Simulation summary

formula & space group & case & experimental value & theory & result \\
\hline
ordered Ga$_{0.5}$Al$_{0.5}$N & P3m1, trigonal & -1% uniaxial strain parallel to [0001] & - & PBEsol & length of lattice vector a 3.153 Å; lattice parameter c 15.12 Å; mass per unit volume 4.771 g/cc; ⟨d$_{NN}$⟩ 1.905 Å; smallest first-neighbour distance of nitrogen 1.889 Å; maximum first-shell bond length around nitrogen 1.954 Å \\
ordered AlIn$_{0.5}$Ga$_{0.5}$O$_{3}$ & R3, rhombohedral & under 6 GPa pressure & - & PBEsol & length of lattice vector a 4.993 Å; lattice parameter c 13.26 Å; mass per unit volume 5.819 g/cc; ⟨d$_{NN}$⟩ 1.907 Å \\
anatase (titania) & - & -2% uniaxial strain parallel to [001] & unstrained TiO2 (anatase, I41/amd): a = 3.784, c = 9.515 Å, density = 3.9 g/cm³ (specific gravity) & LDA & length of lattice vector a 3.768 Å; lattice parameter c 9.277 Å; mass per unit volume 4.027 g/cc; ⟨d$_{NN}$⟩ 1.919 Å; smallest first-neighbour distance of titanium 1.919 Å; maximum first-shell bond length around titanium 1.956 Å \\
trigonal cesium antimony bromide & - & - & a = 7.93, c = 9.716 Å & PBE & length of lattice vector a 8.141 Å; lattice parameter c 9.949 Å; mass per unit volume 3.959 g/cc; ⟨d$_{NN}$⟩ 3.044 Å \\
VNaSe$_{2}$ & R$\bar{3}$m, rhombohedral & - & a = 3.735, c = 20.639 Å (type II, NaCrS2 type, 300 K, X-ray diffraction), density = 4.63 g/cm³ (type II, NaCrS2 type, 300 K, X-ray density, X-ray diffraction) & PBE & length of lattice vector a 3.774 Å; lattice parameter c 20.64 Å; mass per unit volume 4.538 g/cc; ⟨d$_{NN}$⟩ 2.690 Å \\
FeCu$_{2}$O$_{2}$F & P$\bar{3}$m1, trigonal & - & - & PBE+U & length of lattice vector a 3.029 Å; lattice parameter c 16.41 Å \\
PbNi$_{2}$As & Pnma, orthorhombic & - & - & PBE & length of lattice vector a 6.619 Å; b-axis length 6.393 Å; lattice parameter c 6.277 Å \\
SnSb$_{2}$Te$_{4}$ & I$\bar{4}$m2, tetragonal & - & SnSb2Te4 (trigonal, R-3m): density = 6.493 g/cm³ (calculated from lattice parameters) & r2SCAN & length of lattice vector a 6.182 Å; lattice parameter c 12.33 Å; mass per unit volume 6.149 g/cc; ⟨d$_{NN}$⟩ 3.065 Å \\
tetragonal perovskite barium titanium oxide & - & - & a = 4, c = 4.03 Å (tetragonal perovskite (E2_1)), density = 5.9988 g/cm³ (tetragonal, single crystal, 298 K) & PBEsol & length of lattice vector a 3.962 Å; lattice parameter c 4.061 Å; mass per unit volume 6.072 g/cc; ⟨d$_{NN}$⟩ 2.086 Å; shortest distance between titanium and a neighbouring atom 1.838 Å \\
Mg$_{2}$AsCl & R3m, rhombohedral & +1.5% equibiaxial strain in (0001) & - & PBEsol & length of lattice vector a 4.432 Å; lattice parameter c 18.42 Å; mass per unit volume 2.527 g/cc; ⟨d$_{NN}$⟩ 2.547 Å; smallest first-neighbour distance of chlorine 2.669 Å; maximum first-shell bond length around chlorine 2.702 Å \\
ZrTi2FeNi2 & P21/m & -1% biaxial strain in the (001) plane & - & PBEsol & length of lattice vector a 2.964 Å; b-axis length 4.061 Å; lattice parameter c 13.81 Å; mass per unit volume 7.210 g/cc; ⟨d$_{NN}$⟩ 2.491 Å; smallest first-neighbour distance of iron 2.511 Å \\
WNbTa$_{2}$O$_{8}$ & C2/m, monoclinic & +2.4% equibiaxial strain in (001) & - & PBE & length of lattice vector a 10.20 Å; b-axis length 5.834 Å; lattice parameter c 4.831 Å; mass per unit volume 8.859 g/cc; ⟨d$_{NN}$⟩ 2.029 Å; smallest first-neighbour distance of niobium 2.049 Å \\
ordered In$_{0.5}$GaAl$_{0.5}$O$_{3}$ & R3, rhombohedral & ordering with R3 symmetry, 100% of pairs unlike & - & PBEsol & length of lattice vector a 5.079 Å; lattice parameter c 13.64 Å; mass per unit volume 6.169 g/cc; ⟨d$_{NN}$⟩ 1.937 Å \\
HgZnCl4 & - & sheet, +0.75% uniaxial strain in its plane, at right angles to a shortest lattice vector & - & PBE & length of lattice vector a 3.797 Å; b-axis length 6.600 Å; ⟨d$_{NN}$⟩ 2.521 Å; thickness between the outermost atoms 2.885 Å; smallest first-neighbour distance of zinc 2.446 Å; maximum first-shell bond length around zinc 2.559 Å \\
TaVSe5 & Pm & at 3 GPa & - & PBEsol & length of lattice vector a 6.787 Å; b-axis length 3.582 Å; lattice parameter c 7.390 Å; mass per unit volume 6.226 g/cc; ⟨d$_{NN}$⟩ 2.388 Å; smallest first-neighbour distance of selenium 2.300 Å \\
alpha-quartz silicon dioxide & - & - & a = 4.914, c = 5.405 Å (298 K, X-ray diffraction), density = 2.7 g/cm³ (quartz, 298 K) & PBEsol & length of lattice vector a 4.958 Å; lattice parameter c 5.453 Å; mass per unit volume 2.578 g/cc; ⟨d$_{NN}$⟩ 1.621 Å; shortest distance between silicon and a neighbouring atom 1.621 Å \\